First-principles data

GGA-PBE run on indium tantalate (Cmc21) finished: average volume per atom = 13.4 Å³/atom; vs experimental value: InTaO4 (P2/c): volume 11.98 Å³/atom (diffraction)
PET-OMat-S (machine-learned potential) run on strontium bromide iodide (P4/nmm), external pressure of 1.5 GPa finished: average volume per atom = 37.1 Å³/atom
MACE-MPA-0 (machine-learned potential) run on Ge2C (P3m1), external pressure of 2 GPa finished: average volume per atom = 15.0 Å³/atom
SevenNet-0 (machine-learned potential) run on cobalt chromate (Pnma) finished: average volume per atom = 13.1 Å³/atom; vs experimental value: CoCrO4 (Cmcm): volume 11.92 Å³/atom (diffraction)